DFT results

We ran r2SCAN+D3(BJ) on Sn3Ge2Si (I-4m2, No. 119) and found that its volume is 27.9 Å³ per atom.
When Cu3AgNi (R3m, No. 160) is calculated with r2SCAN meta-GGA, the volume is 12.5 Å³ per atom.
We ran DFT (PBEsol) on Mg6Ba2SiGe2 (Amm2, No. 38) and found that its volume is 25.5 Å³ per atom.
When GaAlAsSb (Pmm2) is calculated with PET-OMAD-S (machine-learned potential), the volume is 25.6 Å³ per atom.
When ZnPS3 (P-1, No. 2) is calculated with PET-OMat-S+D3(BJ) (machine-learned potential), the volume is 20.6 Å³ per atom.
We ran r2SCAN+D3(BJ)-ATM on Hf6C5O (C2/m, No. 12) and found that its volume is 12.3 Å³ per atom.
We ran r2SCAN+rVV10 on RhCo3Te4Br4 (R3m, No. 160) and found that its volume is 23.9 Å³ per atom.
We ran DFT (PBEsol) on ScAu5 (P-62m) and found that its volume is 17.3 Å³ per atom.
When Al2NiIr2Ru3 (P4/mmm, No. 123) is calculated with r2SCAN meta-GGA, the volume is 13.2 Å³ per atom.
When Mn3Hf2Ge (P63/mmc, No. 194) is calculated with SevenNet-0 (machine-learned potential), the volume is 14.8 Å³ per atom.
When TaB2 (I41/amd, No. 141) is calculated with r2SCAN+rVV10, the volume is 9.1 Å³ per atom. As measured, TaB2 (P6/mmm) has a volume of 8.93 Å³/atom (diffraction).
When BaNd2CoO5 (Immm) is calculated with DFT (PBEsol), the volume is 14.0 Å³ per atom. Measurements on BaNd2CoO5 (Immm) find a volume of 14.87 Å³/atom (diffraction).
We ran r2SCAN+D3(BJ) on PtSnHfS6 (Cm, No. 8) and found that its volume is 21.3 Å³ per atom.
When PdTeO3 (C2/m) is calculated with r2SCAN+rVV10, the volume is 13.4 Å³ per atom.
When Mn2Cu2Rb2Te3S (C2, No. 5) is calculated with r2SCAN meta-GGA (remark: not the ground state), the volume is 27.6 Å³ per atom.
We ran r2SCAN meta-GGA on Cr4Cd2SrBaO16 (P-4m2, No. 115) and found that its volume is 14.8 Å³ per atom.